Simulation summary

MgAu5Al (space group #123)
functional: HSE06
density of states within about 0.2 eV of the Fermi level: 0.284 states/eV per atom

Ca4La2AlInO2 (space group #139)
functional: PBEsol
density of states within about 0.2 eV of the Fermi level: 0.263 states/eV per atom

HfSc3Co2 (space group #42)
functional: SevenNet-0 (machine-learned potential)
lowest optical phonon at the zone centre (negative if imaginary): 65.62 cm⁻¹

RbKCaH4 (space group I4mm)
functional: PBEsol
calculated band gap: 3.18 eV

TiP-type HfP (space group P63/mmc)
functional: HSE06
remark: doubtful: it includes the strain energy of another functional's geometry
formation energy: -1.44 eV per atom

2H-AuAlO2
functional: PBEsol+SOC
calculated band gap: 0.64 eV

CuGaSn (space group #69)
functional: BEEF-vdW
formation energy: 0.03 eV per atom

La5YO9 (space group P31m)
functional: SevenNet-0 (machine-learned potential)
elastic constant C44: 48.99 GPa
Poisson's ratio (Hill average): 0.375
longitudinal speed of sound in a polycrystal: 4.766 km/s
transverse speed of sound in a polycrystal: 2.130 km/s
elastic Debye temperature: 282.8 K

Sc3InN4 (space group #12)
functional: r2SCAN
lattice constant a: 10.62 Å
lattice constant b: 3.218 Å
lattice constant c: 5.557 Å
density: 5.427 g/cm³
mean distance to the nearest neighbour: 2.234 Å
β of the conventional cell: 99.77 °

AgCu2AsTe4 (space group #121)
functional: SCAN+rVV10
density of states within about 0.2 eV of the Fermi level: 0.221 states/eV per atom

Tl3TaS4 (space group #217)
functional: WC
volume: 27.2 Å³ per atom
expt.: volume 28.20 Å³/atom (diffraction)

ScZr2N (space group #65)
functional: r2SCAN+SOC
volume: 18.3 Å³ per atom